Computed values

With DFT (PBEsol), we obtain for tetragonal Hf2TiSiO8 (I-4m2, no. 119) a cell volume per atom of 11.3 Å^3/atom.
Calculations on orthorhombic In3Al3AsSb5 (Pmm2, no. 25) (+2% (001) biaxial strain) with MACE-MPA-0+D3(BJ) (machine-learned potential) yield a cell volume per atom of 30.9 Å^3/atom.
With DFT (PBEsol), we obtain for rhombohedral YGaAl2O6 (R32, no. 155) a cell volume per atom of 9.7 Å^3/atom.
With DFT (PBE), we obtain for orthorhombic GaBPSb (Pmm2, no. 25) a cell volume per atom of 19.4 Å^3/atom.
Calculations on Hf2ZrVO8 (Cmmm) (-3.6% biaxial strain in the (001) plane) with vdW-DF yield a cell volume per atom of 11.9 Å^3/atom.
With DFT (PBEsol), we obtain for rhombohedral Ca3Pt3CdPb (R-3m, no. 166) a cell volume per atom of 23.0 Å^3/atom.
Calculations on tetragonal zinc monoxide (ZnO) (P4_2/mnm, no. 136) (uniaxial strain ε = -0.75% along [100]) with PET-OMat-S (machine-learned potential) yield a cell volume per atom of 13.0 Å^3/atom. As measured, unstrained ZnO (P63mc) has a volume of 11.90 Å³/atom (293 K, diffraction).
With DFT (LDA), we obtain for tetragonal lithium metagallate (LiGaO2) (P4/mmm, no. 123) a cell volume per atom of 8.0 Å^3/atom. When LiGaO2 (Pna21) is measured, the volume is 10.75 Å³/atom (diffraction).
With PET-OMat-S+D3(BJ) (machine-learned potential), we obtain for monoclinic HfPtSe4 (P2/m, no. 10) (+3% (100) biaxial strain) a cell volume per atom of 23.2 Å^3/atom.
With revTPSS, we obtain for hexagonal yttrium disilicide (YSi2) (P6/mmm, no. 191) a cell volume per atom of 18.7 Å^3/atom. When YSi2 (P6/mmm) is measured, the volume is 17.71 Å³/atom (diffraction).
Calculations on monoclinic zinc tin trioxide (ZnSnO3) (C2/m, no. 12) (at p = 1.5 GPa) with DFT (PBE) yield a cell volume per atom of 12.6 Å^3/atom.
Calculations on tetragonal ZrW2N3 (I4/mmm, no. 139) with DFT (PBE) yield a cell volume per atom of 10.7 Å^3/atom.
Calculations on rhombohedral MgLa2TiO6 (R-3, no. 148) with PET-OMat-S (machine-learned potential) yield a cell volume per atom of 12.4 Å^3/atom. Experiment gives MgLa2TiO6 (P21/c) a volume of 12.10 Å³/atom (diffraction).
Calculations on HfZrTi2O8 (P-4m2) with DFT (PBE) yield a cell volume per atom of 10.8 Å^3/atom.
With PBE+D3(BJ), we obtain for trigonal Sn3SiGe4 (P3m1, no. 156) a cell volume per atom of 27.2 Å^3/atom.
Calculations on AgCuAuSn (F-43m) with DFT (LDA) yield a cell volume per atom of 16.7 Å^3/atom.
With SevenNet-l3i5+D3(BJ) (machine-learned potential), we obtain for C (Ia-3) (-1.2% biaxial strain in the (110) plane) a cell volume per atom of 5.4 Å^3/atom. Measurements on unstrained C (Fd-3m) find a volume of 5.67 Å³/atom (diffraction).
With PET-OMAD-S (machine-learned potential), we obtain for monoclinic Pb4SnSe3Te2 (Cm, no. 8) a cell volume per atom of 29.9 Å^3/atom.
With DFT (LDA), we obtain for cubic zirconium monogermanide (ZrGe) (Fm-3m, no. 225) a cell volume per atom of 19.3 Å^3/atom.
With PBE+D3(BJ), we obtain for In3BN4 (Cmc21) a cell volume per atom of 12.4 Å^3/atom.
With DFT (PBEsol), we obtain for KHgSb (P63mc) a cell volume per atom of 38.7 Å^3/atom.
Calculations on tetragonal Sc3AlN4 (I4/mmm, no. 139) (+1% (001) biaxial strain) with DFT (r2SCAN) yield a cell volume per atom of 10.9 Å^3/atom.
Calculations on tetragonal TiNbN2 (I4_1/amd, no. 141) with PET-OMAD-S (machine-learned potential) yield a cell volume per atom of 9.9 Å^3/atom.
Calculations on tetragonal La2RuAlO6 (P4/mmm, no. 123) (at p = 1.5 GPa) with DFT (PBEsol) yield a cell volume per atom of 11.3 Å^3/atom.